| crystal | space group | system | expt. | method | calculated direct band gap [eV] |
|---|---|---|---|---|---|
| BaCuSF | P4/nmm | - | band gap 3.2 eV (P4/nmm, 298 K, bulk, undoped) | PBEsol | 1.48 |
| rocksalt barium sulfide | - | based on the r²SCAN-rVV10 crystal structure | smallest direct gap 3.94 eV (NaCl structure, 2 K, at X) | evGW0 | 4.23 |
| skutterudite iridium triarsenide | - | - | - | r²SCANh | 0.86 |
| zircon (ZrSiO4) | - | - | - | HSEsol | 6.86 |
| CsPbI2Br | Pnma | based on the r²SCAN-rVV10 crystal structure | - | LC-ωPBE | 6.44 |
| SrMgF4 | P21 | on the r2SCAN structure | - | G0W0 from PBE | 11.23 |
| CsGdHgSe3 | Cmcm | based on the r²SCAN-rVV10 crystal structure | band gap 2.53 eV (orthorhombic, single crystal, (001) face) | r²SCANh | 2.41 |
| beta-ruthenium tetraphosphide | - | based on the r2SCAN crystal structure | band gap 0.64 eV (h, triclinic, powder, 400 to 550 K, thermal gap, twice the resistivity activation energy, resistivity vs temperature) | HISS | 2.61 |
| alpha-alumina | - | based on the r2SCAN crystal structure | band gap 8.8 eV | r²SCAN0 | 9.45 |
| zircon-type YAsO4 | I41/amd | on the r2SCAN structure | - | r²SCANh | 5.83 |
| β-Bi2Mo2O9 | - | - | optical gap 2.7 eV (direct transition assumed, diffuse reflectance Tauc plot) | PBE | 2.85 |
| witherite (BaCO3) | Pnma | - | - | HSE06+D3 | 6.33 |
| Pb3BiV3O12 | Cc | based on the r2SCAN crystal structure | - | GLLB-SC | 3.81 |
| SrGa2S4 (strontium thiogallate) | Fddd | - | - | PBE0 | 4.73 |
| YAB (YAB) | - | - | optical gap 7.5 eV (ultraviolet transmission cutoff) | r²SCAN | 6.17 |
| Cu3CdTi4O12 | Im-3 | - | - | PBE | 0.60 |
| BaIn2O4 | P2_1/c | based on the r2SCAN crystal structure | band gap 2.8 eV (monoclinic, powder, diffuse reflectance) | B3LYP | 3.03 |
| GaBr3 | P21/c | - | - | HSE06+D3 | 4.48 |
| FeSi2 | Cmce | - | smallest direct gap 0.87 eV (β, 298 K, optical measurements) | optB88-vdW | 0.63 |
| rhombohedral Bi2Te3 | R-3m | on the r2SCAN+rVV10 structure | smallest direct gap 0.18 eV | DD-RSH-CAM | 0.71 |
| spinel cadmium indate | - | based on the r2SCAN crystal structure | - | QSGW with the vertex | 3.84 |
| Gd2O3 | Ia-3 | - | Gd2O3 (C2/m): optical gap 5.1 eV (roughly, at an unstated temperature, by electron energy-loss spectroscopy, on a thinned polycrystal) | HSE06 | 5.19 |
| Ba2ZnV2O8 | P2_1/c | based on the r2SCAN crystal structure | - | TASK | 4.32 |
| γ-germanium nitride | - | based on the r2SCAN crystal structure | - | LC-ωPBE | 8.60 |
| FeSb2O4 | P4_2/mbc | - | - | B3LYP | 2.51 |
| Fe2(SeO3)3 (ferric selenite) | P6_3/m | - | - | rVV10 | 1.03 |
| WOCl4 (tungsten oxytetrachloride) | I4 | - | - | r²SCANh | 3.02 |
| hexagonal perovskite Ba5Ta4O15 | - | based on the r2SCAN crystal structure | - | G0W0 from r²SCAN, plus r²SCAN's shift by spin-orbit coupling | 5.00 |
| orthorhombic cesium lead bromide | Pnma | - | - | BEEF-vdW | 2.34 |
| 2H-WSe2 | P63/mmc | on the r2SCAN+rVV10 structure | smallest direct gap 1.71 eV (2H, 77 K, A exciton transition energy, exciton binding not added) | G0W0 from r²SCAN | 1.99 |
| KAg2SbS4 | I-42m | - | - | HSEsol | 2.33 |
| monoclinic NiP2 | C2/c | - | optical gap 0.73 eV (300 K, direct) | r²SCAN+D4 | 0.50 |